Calculations on Tl3NSeS2 (space group Cm) with LDA yield a cell volume per atom of 22 Å³ per atom.
Calculations on zinc-blende AlSb with r2SCAN yield a cell volume per atom of 30 Å³ per atom. Measurements on it find a volume of 28.86 Å³/atom (diffraction).
With PET-OMat-S (machine-learned potential), we obtain for cubic Hf3SnC4 (space group P-43m) a cell volume per atom of 16 Å³ per atom.
With r2SCAN, we obtain for ZrSiS (space group P4/nmm) a cell volume per atom of 17 Å³ per atom. In experiments on it, the volume is 16.95 Å³/atom (diffraction).